Computed values

When PbGeSSe [Pmm2] (fixed PbSnSSe cell) is calculated with GGA-PBE, the computed energy gap is 0.39 eV.

When B2 CoAl ([111] axis strained uniaxially by -1%) is calculated with LDA (VWN), the computed energy gap is 0.00 eV. Experimentally, unstrained CoAl (Pm-3m) has a band gap of 0 eV (metallic, no gap).

When Nb2SC MAX phase [P6_3/mmc] is calculated with GGA-PBE, the computed energy gap is 0.00 eV. When it is measured, the band gap is 0 eV (a metal, no gap).

We ran AM05 on rutile-type SiO2 and found that its computed energy gap is 5.41 eV. When it is measured, the optical gap is 8.75 eV (single crystal, 290 K, optical absorption threshold).